crystal & space group & system & experiment & method & remark & highest-frequency Γ mode without LO–TO splitting [cm^-1] \\
\hline
monoclinic CuP2 & P2_1/c & +2.4% strain along the [010] axis, no transverse cell relaxation & CuP2 (monoclinic, P21/c): highest zone-centre phonon 496 cm⁻¹ (film, 300 K, Raman) & PBEsol & without LO-TO splitting & 476 \\
monoclinic InSe & C2/m & +0.75% uniaxial strain along [010] & unstrained InSe (γ (3R), R3m): highest zone-centre phonon 225 cm⁻¹ (single crystal, A1 nonpolar mode, Raman scattering) & PET-OMAD-S+D3(BJ) (machine-learned potential) & without LO-TO splitting & 221 \\
1T-HfSe2 & P-3m1 & - & - & LDA & without LO-TO splitting & 221 \\
tetragonal HfO2 & - & under uniaxial strain of +0.8% in the [100] direction & unstrained HfO2 (monoclinic, P21/c): highest zone-centre phonon 774 cm⁻¹ (highest Raman-active mode, Raman spectroscopy) & r²SCAN & without LO-TO splitting & 675 \\
tetragonal HgZnS2 & P-4m2 & - & - & Stillinger-Weber (force field) & without LO-TO splitting & 442 \\
gamma-ZrH & P42/mmc & at 12 GPa & - & PET-OMat-S (machine-learned potential) & without LO-TO splitting & 1448 \\
orthorhombic SnPb3S2Se2 & Pmmm & - & - & PBE & without LO-TO splitting & 188 \\
GaAlSb2 & P3m1 & - & - & RPBE & without LO-TO splitting & 312 \\
Ge2Si & C2/m & - & - & PBE & without LO-TO splitting & 453 \\
orthorhombic TiTaSi2 & Cmmm & (001)-plane biaxial strain: -2% & - & PET-OMat-S (machine-learned potential) & without LO-TO splitting & 379 \\
hexagonal Co3ZrB2 & P6/mmm & - & - & PBE & without LO-TO splitting & 661 \\
B1 GaN & - & - & GaN (F-43m): highest zone-centre phonon 552 cm⁻¹ & LDA & without LO-TO splitting & 243 \\
tetragonal ZrHfCa2O6 & P4/mmm & - & - & SevenNet-0 (machine-learned potential) & without LO-TO splitting & 816 \\
rhombohedral TiZnCO & R3m & - & - & PBE & without LO-TO splitting & 733 \\
cubic TaNaO3 & Pm-3m & (001)-plane biaxial strain: +2% & - & LDA & without LO-TO splitting & 613 \\
rhombohedral ZnCdSe2 & R3m & (0001)-plane biaxial strain: -1% & - & PET-OMAD-S+D3(BJ) (machine-learned potential) & without LO-TO splitting & 224 \\